With r2SCANh, we obtain for ZrSiO4 (space group #141) an isotropic shear modulus of 109 GPa, an isotropic Young's modulus of 283 GPa, an isotropic Poisson's ratio of 0.297, an elastic constant C11 of 429 GPa, an elastic constant C12 of 68.5 GPa and an elastic constant C13 of 158 GPa. Measurements on it find a shear modulus of 109.3 GPa (single crystal, 295 K, Voigt-Reuss-Hill average of measured adiabatic elastic constants), a Young's modulus of 165 GPa (zircon, ceramic, 298 K), a Poisson's ratio of 0.25 (zircon, 298 K), a C11 of 423.7 GPa (ultrasonic pulse superposition and phase comparison), a C12 of 69.7 GPa (zircon, single crystal, 298 K, nonmetamict) and a C13 of 154.2 GPa (zircon, single crystal, 298 K).

Calculations on zinc-blende CuCl (space group #216) with revTPSS yield an isotropic shear modulus of 6.45 GPa, an isotropic Young's modulus of 18.6 GPa, an isotropic Poisson's ratio of 0.442, an elastic constant C11 of 59.4 GPa, an elastic constant C12 of 51.2 GPa and an elastic constant C13 of 51.2 GPa. When it is measured, the shear modulus is 8.9 GPa, the Young's modulus is 24.8 GPa, the Poisson's ratio is 0.396 (zincblende, Hill average from single-crystal stiffnesses, ultrasonic pulse), the C11 is 45.4 GPa (single crystal, 300 K) and the C12 is 36.3 GPa (sphalerite).

With rev-vdW-DF2, we obtain for skutterudite RhSb3 an isotropic shear modulus of 52.9 GPa, an isotropic Young's modulus of 133 GPa, an isotropic Poisson's ratio of 0.257, an elastic constant C11 of 178 GPa, an elastic constant C12 of 47.6 GPa and an elastic constant C13 of 47.6 GPa.

With B3LYP, we obtain for α-Al2O3 an isotropic shear modulus of 156 GPa, an isotropic Young's modulus of 387 GPa, an isotropic Poisson's ratio of 0.240, an elastic constant C11 of 486 GPa, an elastic constant C12 of 160 GPa and an elastic constant C13 of 111 GPa. Experiment gives it a shear modulus of 163 GPa (trigonal, polycrystal, 293 K), a Young's modulus of 380 GPa (FP fiber), a Poisson's ratio of 0.235 (isotropic average of measured elastic constants), a C11 of 496 GPa (α, single crystal), a C12 of 158 GPa (sapphire, single crystal) and a C13 of 113 GPa (corundum, single crystal, 298 K).

With BLYP, we obtain for L12 Ni3Al an isotropic shear modulus of 71.4 GPa, an isotropic Young's modulus of 186 GPa, an isotropic Poisson's ratio of 0.305, an elastic constant C11 of 217 GPa, an elastic constant C12 of 131 GPa and an elastic constant C13 of 131 GPa. Measurements on it find a shear modulus of 77.8 GPa (L1_2), a Young's modulus of 200 GPa (L1_2, 298 K), a Poisson's ratio of 0.305 (polycrystal, 298 K), a C11 of 223 GPa (single crystal, 300 K) and a C12 of 149 GPa (L1_2, extrapolated to 0 K).

With BLYP, we obtain for cubic Mg2Si an isotropic shear modulus of 43.8 GPa, an isotropic Young's modulus of 102 GPa, an isotropic Poisson's ratio of 0.160, an elastic constant C11 of 111 GPa, an elastic constant C12 of 19.1 GPa and an elastic constant C13 of 19.1 GPa. When it is measured, the shear modulus is 47.6 GPa (Voigt average from measured stiffnesses), the Young's modulus is 117 GPa, the Poisson's ratio is 0.18, the C11 is 121 GPa (single crystal, 298 K, adiabatic) and the C12 is 22 GPa (single crystal, 298 K, adiabatic).

Calculations on akimotoite (MgSiO3) with PBE+D3 yield an isotropic shear modulus of 125 GPa, an isotropic Young's modulus of 310 GPa, an isotropic Poisson's ratio of 0.241, an elastic constant C11 of 434 GPa, an elastic constant C12 of 143 GPa and an elastic constant C13 of 77.3 GPa. When it is measured, the shear modulus is 132 GPa (ilmenite, 298 K, Voigt-Reuss-Hill average), the Poisson's ratio is 0.24 (akimotoite), the C11 is 472 GPa (ilmenite structure, 298 K), the C12 is 168 GPa (ilmenite structure, 298 K) and the C13 is 70 GPa (ilmenite structure, 298 K). When MgSiO3 (phase not stated) is measured, the Young's modulus is 90 GPa (ceramic).

With r2SCAN meta-GGA, we obtain for NaCl-type YbTe an isotropic shear modulus of 31.2 GPa, an isotropic Young's modulus of 75.0 GPa, an isotropic Poisson's ratio of 0.203, an elastic constant C11 of 110 GPa, an elastic constant C12 of 7.9 GPa and an elastic constant C13 of 7.9 GPa.

Calculations on B2 MgAg with rev-vdW-DF2 yield an isotropic shear modulus of 29.1 GPa, an isotropic Young's modulus of 76.4 GPa, an isotropic Poisson's ratio of 0.313, an elastic constant C11 of 85.5 GPa, an elastic constant C12 of 59.6 GPa and an elastic constant C13 of 59.6 GPa. As measured, it has a C11 of 85 GPa and a C12 of 59.3 GPa (beta', single crystal, 77 K).

With HSEsol, we obtain for YCrO4 (space group I41/amd) an isotropic shear modulus of 53.4 GPa, an isotropic Young's modulus of 143 GPa, an isotropic Poisson's ratio of 0.335, an elastic constant C11 of 242 GPa, an elastic constant C12 of 60.1 GPa and an elastic constant C13 of 93.9 GPa.

Calculations on rhombohedral perovskite PrAlO3 with PBE0 yield an isotropic shear modulus of 124 GPa, an isotropic Young's modulus of 310 GPa, an isotropic Poisson's ratio of 0.248, an elastic constant C11 of 371 GPa, an elastic constant C12 of 139 GPa and an elastic constant C13 of 99.2 GPa.

Calculations on rock-salt KBr (space group Fm-3m) with SCAN yield an isotropic shear modulus of 8.97 GPa, an isotropic Young's modulus of 22.9 GPa, an isotropic Poisson's ratio of 0.273, an elastic constant C11 of 41.3 GPa, an elastic constant C12 of 4.5 GPa and an elastic constant C13 of 4.5 GPa. When it is measured, the shear modulus is 7.83 GPa (rock salt, 298 K, Hill average of single-crystal constants, ultrasonic pulse), the Young's modulus is 26.9 GPa (cubic, single crystal), the Poisson's ratio is 0.276 (rock salt, single crystal, 300 K, Hill average of single-crystal constants, ultrasonic pulse), the C11 is 34.68 GPa (cubic, single crystal, 298 K) and the C12 is 5.8 GPa (adiabatic).

Calculations on CrAs (space group Pnma) with BLYP yield an isotropic shear modulus of 57.1 GPa, an isotropic Young's modulus of 141 GPa, an isotropic Poisson's ratio of 0.232, an elastic constant C11 of 155 GPa, an elastic constant C12 of 56.3 GPa and an elastic constant C13 of 60.8 GPa.

Calculations on chalcopyrite ZnGeP2 (space group #122) with r2SCAN meta-GGA yield an isotropic shear modulus of 55.1 GPa, an isotropic Poisson's ratio of 0.235, an elastic constant C11 of 135 GPa, an elastic constant C12 of 57.8 GPa, an elastic constant C13 of 61.6 GPa and an elastic constant C33 of 138 GPa.

With PBE+D3, we obtain for rock-salt CrN (space group Fm-3m) an isotropic shear modulus of 159 GPa, an isotropic Young's modulus of 397 GPa and an isotropic Poisson's ratio of 0.250. As measured, CrN (Fm-3m) has a Young's modulus of 400 GPa (B1-NaCl). As measured, CrN (Fm-3m) has a Poisson's ratio of 0.22 (film).

With HSE06 hybrid DFT, we obtain for layered perovskite Sr2RuO4 an isotropic shear modulus of 76.4 GPa, an isotropic Young's modulus of 195 GPa, an isotropic Poisson's ratio of 0.276, an elastic constant C11 of 304 GPa, an elastic constant C12 of 73.6 GPa and an elastic constant C13 of 74.8 GPa. Experimentally, it has a shear modulus of 66.8 GPa (a Voigt average, at room temperature, from the elastic constants, on a single crystal), a C11 of 235 GPa (single crystal, 4 K, pulse-echo ultrasound), a C12 of 106 GPa (single crystal, 300 K, resonant ultrasound spectroscopy) and a C13 of 85 GPa (tetragonal layered perovskite, single crystal, 4 K, resonant ultrasound spectroscopy).

With PBE+D3, we obtain for MnB4 (space group #14) an isotropic shear modulus of 251 GPa, an isotropic Young's modulus of 584 GPa, an isotropic Poisson's ratio of 0.162, an elastic constant C11 of 551 GPa, an elastic constant C12 of 92.6 GPa and an elastic constant C13 of 109 GPa.

Calculations on face-centered cubic Sr with BEEF-vdW yield an isotropic shear modulus of 5.88 GPa, an isotropic Young's modulus of 14.8 GPa, an isotropic Poisson's ratio of 0.255, an elastic constant C11 of 12.9 GPa, an elastic constant C12 of 8.6 GPa and an elastic constant C13 of 8.6 GPa. In the lab, it shows a shear modulus of 6.1 GPa (fcc), a Young's modulus of 16 GPa (fcc), a Poisson's ratio of 0.28 (fcc, polycrystal, derived from measured elastic moduli), a C11 of 17 GPa (from measured phonon spectra) and a C12 of 12.04 GPa (from measured phonon spectra).

Calculations on spinel FeV2O4 with DFT-LDA yield an isotropic shear modulus of 41.0 GPa, an isotropic Young's modulus of 116 GPa, an isotropic Poisson's ratio of 0.410, an elastic constant C11 of 279 GPa, an elastic constant C12 of 183 GPa and an elastic constant C13 of 183 GPa.

With DFT (PBEsol), we obtain for zinc-blende ZnS (space group #216) an isotropic shear modulus of 34.7 GPa, an isotropic Young's modulus of 90.8 GPa, an isotropic Poisson's ratio of 0.308, an elastic constant C11 of 107 GPa, an elastic constant C12 of 64.8 GPa and an elastic constant C13 of 64.8 GPa. Experimentally, it has a shear modulus of 31.5 GPa (cubic), a Young's modulus of 75 GPa (zincblende), a Poisson's ratio of 0.32 (polycrystal, 298 K, multispectral grade, vapor deposited), a C11 of 104.6 GPa (zincblende, 300 K) and a C12 of 66.6 GPa (zincblende).

With optB88-vdW, we obtain for LaB6 (space group #221) an isotropic shear modulus of 131 GPa, an isotropic Young's modulus of 314 GPa, an isotropic Poisson's ratio of 0.200, an elastic constant C11 of 468 GPa, an elastic constant C12 of 28.0 GPa and an elastic constant C13 of 28.0 GPa. Experimentally, LaB6 (Pm-3m) has a Young's modulus of 478.56 GPa (293 K), a Poisson's ratio of 0.2, a C11 of 474 GPa (single crystal, 200 K, ultrasonic) and a C12 of 18.2 GPa (single crystal, 300 K, sound velocity).

With HSE06+D3, we obtain for alpha-PbAlO(BO3) an isotropic shear modulus of 57.1 GPa, an isotropic Young's modulus of 143 GPa, an isotropic Poisson's ratio of 0.251, an elastic constant C11 of 97.4 GPa, an elastic constant C12 of 41.5 GPa and an elastic constant C13 of 94.0 GPa.

With HSE06+D3, we obtain for Nb4AlC3 MAX phase an isotropic shear modulus of 181 GPa, an isotropic Young's modulus of 439 GPa, an isotropic Poisson's ratio of 0.216, an elastic constant C11 of 504 GPa, an elastic constant C12 of 144 GPa and an elastic constant C13 of 154 GPa. Measurements on it find a shear modulus of 127 GPa, a Young's modulus of 306 GPa (413 MAX phase) and a Poisson's ratio of 0.2 (413 MAX phase).

With r2SCANh, we obtain for MnSiO3 (space group P21/c) an isotropic shear modulus of 48.5 GPa, an isotropic Young's modulus of 121 GPa, an isotropic Poisson's ratio of 0.248, an elastic constant C11 of 202 GPa, an elastic constant C12 of 85.8 GPa and an elastic constant C13 of 71.2 GPa.

Calculations on tetragonal TlInSe2 (space group I4/mcm) with r2SCAN+D3 yield an isotropic shear modulus of 15.9 GPa, an isotropic Young's modulus of 40.6 GPa, an isotropic Poisson's ratio of 0.279, an elastic constant C11 of 47.8 GPa, an elastic constant C12 of 17.8 GPa and an elastic constant C13 of 16.8 GPa. In the lab, TlInSe2 (I4/mcm) shows a C11 of 42.11 GPa (single crystal, ultrasonic pulse-echo overlap), a C12 of 12.59 GPa (single crystal, ultrasonic pulse-echo overlap) and a C13 of 8.93 GPa (single crystal, ultrasonic pulse-echo overlap).

Calculations on KPb2Cl5 (space group P21/c) with DFT (PBEsol) (remark: it relaxed far from the starting structure) yield an isotropic shear modulus of 11.7 GPa, an isotropic Young's modulus of 30.6 GPa, an isotropic Poisson's ratio of 0.303, an elastic constant C11 of 44.3 GPa, an elastic constant C12 of 20.6 GPa and an elastic constant C13 of 20.7 GPa. Experiment gives it a shear modulus of 11.1 GPa (G55, approximate) and a Young's modulus of 29.9 GPa (single crystal, E1, along axis 1, approximate).

Calculations on BaV6O11 (space group #194) with r2SCAN+D3 yield an isotropic shear modulus of 96.5 GPa, an isotropic Young's modulus of 251 GPa, an isotropic Poisson's ratio of 0.299, an elastic constant C11 of 358 GPa, an elastic constant C12 of 176 GPa and an elastic constant C13 of 129 GPa.

With optB86b-vdW, we obtain for KF (space group #225) an isotropic shear modulus of 18.3 GPa, an isotropic Young's modulus of 46.5 GPa, an isotropic Poisson's ratio of 0.270, an elastic constant C11 of 75.9 GPa, an elastic constant C12 of 12.6 GPa and an elastic constant C13 of 12.6 GPa. Measurements on it find a shear modulus of 16 GPa, a Young's modulus of 41 GPa, a Poisson's ratio of 0.28, a C11 of 64.9 GPa (single crystal, 300 K) and a C12 of 14.6 GPa (single crystal, 300 K).

Calculations on Ti2GaN (space group P63/mmc) with r2SCANh yield an isotropic shear modulus of 125 GPa, an isotropic Young's modulus of 305 GPa, an isotropic Poisson's ratio of 0.216, an elastic constant C11 of 346 GPa, an elastic constant C12 of 84.7 GPa and an elastic constant C13 of 109 GPa.

With HSEsol, we obtain for hcp Re (space group P63/mmc) an isotropic shear modulus of 203 GPa, an isotropic Young's modulus of 526 GPa, an isotropic Poisson's ratio of 0.292, an elastic constant C11 of 734 GPa, an elastic constant C12 of 293 GPa and an elastic constant C13 of 238 GPa. Experimentally, it has a shear modulus of 178 GPa (hexagonal), a Young's modulus of 460 GPa (hcp, 293 K), a Poisson's ratio of 0.26 (polycrystal, 298 K), a C11 of 618.2 GPa (hexagonal, single crystal, 298 K), a C12 of 270 GPa (single crystal, 298 K) and a C13 of 195.9 GPa (hexagonal, single crystal, 293 K, ultrasonic).

With rVV10, we obtain for B2 LaAg an isotropic shear modulus of 13.7 GPa, an isotropic Young's modulus of 38.0 GPa, an isotropic Poisson's ratio of 0.382, an elastic constant C11 of 62.9 GPa, an elastic constant C12 of 49.1 GPa and an elastic constant C13 of 49.1 GPa. In the lab, it shows a C11 of 60.3 GPa (270 K, elastic constant measurement) and a C12 of 43.2 GPa (270 K, elastic constant measurement).

With B3LYP, we obtain for α-La an isotropic shear modulus of 13.9 GPa, an isotropic Young's modulus of 35.5 GPa, an isotropic Poisson's ratio of 0.276, an elastic constant C11 of 46.5 GPa, an elastic constant C12 of 19.4 GPa and an elastic constant C13 of 14.0 GPa. Experiment gives it a shear modulus of 14.9 GPa (dhcp), a Young's modulus of 37.9 GPa and a Poisson's ratio of 0.28 (polycrystal, 295 K).